| Formula | Symmetry | System | Theory | Remark | Result | experiment |
|---|---|---|---|---|---|---|
| CaAg3Al2 | Cmmm | - | PBEsol | - | volume per atom 19.1 Å³ per atom | - |
| Hg2PdY3 | P-3m1 | - | HSE12s | without LO-TO splitting | maximum zone-center phonon frequency (no LO-TO splitting) 154 1/cm | - |
| Ga3In2NAs4 | R3m | +3% biaxial strain in the (0001) plane | SOGGA | without LO-TO splitting | maximum zone-center phonon frequency (no LO-TO splitting) 566 1/cm | - |
| As4Te3 | R-3m | at 1.5 GPa | LDA | - | volume per atom 24.1 Å³ per atom | - |
| InRaO6I | P312 | - | LDA | - | total (electronic + ionic) dielectric constant 9.5 | - |
| Sr2Ni2Ru2Si3Ge | C2 | +1.5% biaxial strain in the (001) plane | HSE12s+SOC | - | volume per atom 17.9 Å³ per atom | - |
| ZrCoNiSi2 | I-4m2 | -2% uniaxial strain along [001] | HISS | - | calculated electronic band gap 0.00 eV | - |
| SnB2O3Cl2 | P31m | - | rVV10 | - | bulk modulus B_0 92 GPa | - |
| Al4Zn2Pr2SiGe | Amm2 | - | PET-OMat-S (machine-learned potential) | - | volume per atom 19.5 Å³ per atom | - |
| Hf3Se2S3Te | P1 | - | rev-vdW-DF2 | - | enthalpy of mixing ΔH_mix from the R3 end members Hf3Se5Te and Hf3S5Te -0.348 meV atom⁻¹ | - |
| LaNi2Si | Pmmn | - | HSE06 | without LO-TO splitting | maximum zone-center phonon frequency (no LO-TO splitting) 349 1/cm | - |
| WVSe2Te2 | P-6m2 | - | rVV10+SOC | - | mean density of states in a window of roughly ±0.2 eV centred on E_F 0.275 states/eV per atom; maximum atom-resolved spin moment 0.884 Bohr magnetons; maximum on-site orbital magnetic moment (absolute value) 0.002 Bohr magnetons | - |
| WO3 | P-421m | -0.75% biaxial strain in the (100) plane | TM | doubtful: the cells may differ in a second way, such as a distortion that only some of them made, so their differences needn't come from the stated change | calculated lowest direct band-gap energy E_dir 1.725 eV | unstrained WO3 (P21/c): smallest direct gap 3.5 eV (direct optical gap, photoelectrochemical) |
| MgBa3O4 | Pm-3m | - | HSE06 | - | ρ_calc 5.456 g cm⁻³; mean nearest-neighbour distance 2.670 Å; lattice parameter a 5.340 Å; average distance from Mg to its 6 nearest neighbors 2.670 Å; average distance from Ba to its 6 nearest neighbors 2.670 Å | - |
| CuAuMg2 | Fm-3m | - | EAM (force field) | - | lowest optical-branch frequency at the BZ center (negative for an imaginary mode) 113.4 1/cm | - |
| Cr7V | I4/mmm | - | PET-OMat-S (machine-learned potential) | without LO-TO splitting | maximum zone-center phonon frequency (no LO-TO splitting) 338 1/cm | - |
| Al3GaP3As | P3m1 | - | r2SCAN+D3(BJ) | - | enthalpy of formation -0.63 eV atom⁻¹ | - |
| NbTiC | R3m | - | PBEsol | - | elastic constant C13 115.4 GPa; elastic constant C33 273.9 GPa; elastic constant C44 10.88 GPa; free-carrier plasma energy averaged over all directions 4.445 eV; Drude plasma frequency for light polarized in the basal plane 4.273 eV; Drude plasma frequency for light polarized along c 4.768 eV | - |
| Au2P2SeS3 | Cm | - | rVV10 | - | mean density of states in a window of roughly ±0.4 eV centred on E_F 0.145 states/eV per atom; highest Gamma-point phonon wavenumber of the calculated cell 512.4 1/cm | - |
| InCuPdHf | F-43m | +4.5% biaxial strain in the (110) plane | LDA (VWN) | - | mean density of states in a window of roughly ±0.2 eV centred on E_F 0.430 states/eV per atom; mean Fermi speed 4.849 10⁵ m/s | - |
| Cd2ZnSe3 | P3m1 | -2% uniaxial strain along [0001] | PBEsol+U | - | calculated lowest direct band-gap energy E_dir 0.667 eV | unstrained Cd2ZnSe3 (alloy, P63mc): band gap 1.99 eV (295 K, photoluminescence) |
| Zr8CN | Fm-3m | - | HSE06 | - | volume per atom 19.2 Å³ per atom | - |
| SnY2La4SiC2 | I4/mmm | - | HSE06 | doubtful: the cell and its end members may not have kept one structure | enthalpy of mixing ΔH_mix from the Fm-3m end members Y6SnSiC2 and La6SnSiC2 29.67 meV atom⁻¹ | - |
| BiRhHf | F-43m | - | LDA | - | effective mass of electrons 0.20 m0 | - |
| NbIn2LiO6 | R3 | - | PBEsol | - | Debye temperature from elastic wave velocities 402.6 K | - |
| TaRh2 | P-1 | - | PBEsol | - | lattice parameter a 3.923 Å; unit cell dimension b 4.730 Å; unit-cell parameter c 5.434 Å; ρ_calc 14.48 g cm⁻³; mean nearest-neighbour distance 2.671 Å; average distance from Rh to its 12 nearest neighbors 2.756 Å | - |
| WV6Ge | Pm-3 | - | WC | - | volume per atom 13.5 Å³ per atom | - |
| BePbS2 | C2/m | - | GW (G0W0@r2SCAN) | - | calculated electronic band gap 0.73 eV | - |
| VCo | Pm-3m | - | r2SCAN+rVV10 | - | net magnetization 0.98 Bohr magnetons per atom | - |
| SrAg2GeCl6 | R3 | - | r2SCAN | without LO-TO splitting | maximum zone-center phonon frequency (no LO-TO splitting) 234 1/cm | - |
| YAl3O6 | R-3 | - | PBEsol | - | ⟨ε_∞⟩ 3.483; orientationally averaged refractive index in the long-wavelength limit 1.866; optical anisotropy Δn (n_e − n_o) -0.114 | - |
| As4Se5 | P21/m | - | rVV10 | - | average distance from the Se site to its 2 nearest neighbors 2.465 Å | - |